{"compound": "KSbO3-type Os₃Bi₃O₁₁", "system": "(110)-oriented surface", "method": "DFT (r2SCAN)", "specific surface energy [J m⁻²]": 1.2}
{"compound": "RhAl₂O₅", "space_group": "P1̄", "method": "DFT (r2SCAN)", "remark": "the magnetic order is undecided", "net magnetization [Bohr magnetons per atom]": 0.0}
{"compound": "IrBiBaLiO₆", "space_group": "Cm", "method": "hybrid DFT (HSE06)", "ΔEf [eV per atom]": -1.5}
{"compound": "PdRu₃", "space_group": "R3̄m", "method": "DFT (r2SCAN)", "mean atomic volume [Å³ per atom]": 14}
{"compound": "MnZnCuCaSe₄", "space_group": "I4̄", "method": "DFT (r2SCAN)", "mean atomic volume [Å³ per atom]": 23}
{"compound": "PtPdNi₄", "space_group": "Amm2", "method": "DFT (r2SCAN)", "ΔEf [eV per atom]": 0.0}
{"compound": "AlPO₄", "space_group": "Pna2₁", "experiment": "AlPO4 (berlinite, P3121): formation enthalpy = -1733.4 kJ/mol, or -2.9942 eV/atom (298.15 K)", "method": "r2SCAN+rVV10", "ΔEf [eV per atom]": -2.9}
{"compound": "AuSr₃PO₂", "space_group": "Pbcm", "method": "DFT (r2SCAN)", "net magnetization [Bohr magnetons per atom]": 0.0}
{"compound": "Ru₃O₈", "space_group": "P2₁/c", "system": "double counting: following, bands: pbesol, kelvin: 600", "method": "PBEsol+DMFT at 600 K, paramagnetic", "calculated paramagnetic-phase band gap from dynamical mean-field theory [eV]": 0.0, "DMFT mass enhancement": 1.30, "electronic specific heat coefficient γ per formula unit from dynamical mean-field theory [mJ/(mol K²)]": 22.7, "maximum persistent local moment μ_loc (one Cartesian component, paramagnetic DMFT) [Bohr magnetons]": 0.35, "largest DMFT instantaneous on-site magnetic moment (z component) [Bohr magnetons]": 1.72}
{"compound": "NiCd₄O₅", "space_group": "R3̄m", "method": "r2SCAN+U", "largest local moment [Bohr magnetons]": 1.70, "saturation magnetic polarisation Js [T]": 0.00, "energy change from FM to the most stable non-FM ordering [meV per magnetic atom]": -2.2}
{"compound": "In₂CdGeAs₄", "space_group": "I4̄2m", "method": "r2SCAN+rVV10, quasi-harmonic to first order", "r²SCAN orientation-averaged coefficient of linear thermal expansion at 300 K [10⁻⁶/K]": 5.6, "mean linear CTE (300–1000 K, r2SCAN) [10⁻⁶/K]": 6.1, "mode-averaged Grüneisen parameter at 300 K calculated with the r²SCAN functional": 0.70, "αV BT (300 K, r²SCAN) [MPa/K]": 1.03}
{"compound": "FeS", "space_group": "Cmc21", "experiment": "FeS (P-62c): bulk modulus = 82 GPa (300 K, compression data)", "method": "r2SCAN+rVV10", "B0 [GPa]": 95}
{"compound": "Ti15TaN16S8", "space_group": "P3m1", "method": "DFT (r2SCAN)", "ΔEf [eV per atom]": -1.6}
{"compound": "VNbTe₅", "space_group": "Cmcm", "system": "NM calculation", "method": "r2SCAN+rVV10", "ρ [g/cm3]": 6.79, "cohesive energy per atom [eV per atom]": 3.76, "density of states at the Fermi level [per eV per atom]": 0.996}
{"compound": "ZrHfNi₂S₆", "space_group": "P3m1", "method": "r2SCAN+rVV10", "mean atomic volume [Å³ per atom]": 19}
{"compound": "NiVP₈", "space_group": "P3̄1c", "method": "DFT (r2SCAN)", "ΔEf [eV per atom]": -0.3}
{"compound": "U₂BaO₆", "space_group": "Pnma", "method": "r2SCAN+U", "mean atomic volume [Å³ per atom]": 17}
{"compound": "W₃O₅", "space_group": "P2₁", "method": "DFT (r2SCAN)", "mean atomic volume [Å³ per atom]": 11}
{"compound": "VHfMgN₃", "space_group": "P2₁/m", "method": "DFT (r2SCAN)", "largest local moment [Bohr magnetons]": 1.20, "saturation magnetic polarisation Js [T]": 0.00, "magnitude of the spin polarization at the Fermi level [%]": 0.00, "energy change from FM to the most stable non-FM ordering [meV per magnetic atom]": -96}
{"compound": "Ni₃Fe₃P₂", "space_group": "C2", "method": "DFT (r2SCAN)", "G [GPa]": 74, "tensile modulus [GPa]": 197}
{"compound": "AuGaHfO3", "space_group": "P21/c", "method": "DFT (r2SCAN)", "ΔEf [eV per atom]": -2.5}
{"compound": "TiCu₃Cs₂F₁₂", "space_group": "R3̄m", "method": "r2SCAN+U", "ΔEf [eV per atom]": -2.7}
{"compound": "NiP", "space_group": "Cmc2₁", "system": "(310)-oriented surface, NM calculation", "method": "DFT (r2SCAN)", "specific surface energy [J m⁻²]": 0.9}
{"compound": "Cd₂Mg₃O₅", "space_group": "P2₁/m", "method": "DFT (r2SCAN)", "ΔEf [eV per atom]": -2.2}
{"compound": "Sn₃Pd₂Co₂Zr₃", "space_group": "I4̄m2", "system": "j: 0.3, double counting: fixed, bands: r2scan, kelvin: 600", "method": "r2SCAN+DMFT at 600 K with J = 0.3 eV and a fixed double counting, paramagnetic", "calculated paramagnetic-phase band gap from dynamical mean-field theory [eV]": 0.0, "maximum persistent local moment μ_loc (one Cartesian component, paramagnetic DMFT) [Bohr magnetons]": 0.66, "largest DMFT instantaneous on-site magnetic moment (z component) [Bohr magnetons]": 1.37}
{"compound": "Sn₄Mn₈MoNb₃", "space_group": "Pm3̄m", "system": "double counting: fixed, bands: r2scan, kelvin: 600", "method": "r2SCAN+DMFT at 600 K with a fixed double counting", "DMFT magnetic-ion character of the band-edge states (lesser of the two edge values, 0 if there is no gap or a broad band defines it) [%]": 0.00}
{"compound": "PtBiNdO₆", "space_group": "P3̄1c", "system": "NM calculation", "method": "r2SCAN+rVV10", "ρ [g/cm3]": 8.45}
{"compound": "V₂TiN₃", "space_group": "Immm", "system": "double counting: following, bands: r2scan, kelvin: 600", "method": "r2SCAN+DMFT at 600 K", "DMFT magnetic-ion character of the band-edge states (lesser of the two edge values, 0 if there is no gap or a broad band defines it) [%]": 0.00}
{"compound": "Sc₃CHS₂", "space_group": "R3m", "method": "hybrid DFT (HSE06)", "calculated band gap [eV]": 1.1}
{"compound": "MnY₄N₅", "space_group": "C2/m", "method": "DFT (r2SCAN)", "ρ [g/cm3]": 5.92, "energy above the lowest-energy combination of other phases [meV per atom]": 7, "cohesive energy per atom [eV per atom]": 6.04}
{"compound": "Ni₂LaNO₅", "space_group": "P1", "method": "r2SCAN+U", "ρ [g/cm3]": 5.16, "energy above the lowest-energy combination of other phases [meV per atom]": 64}
{"compound": "Al₅Ga₃Fe₂", "space_group": "Fmm2", "method": "DFT (r2SCAN)", "ΔEf [eV per atom]": -0.1}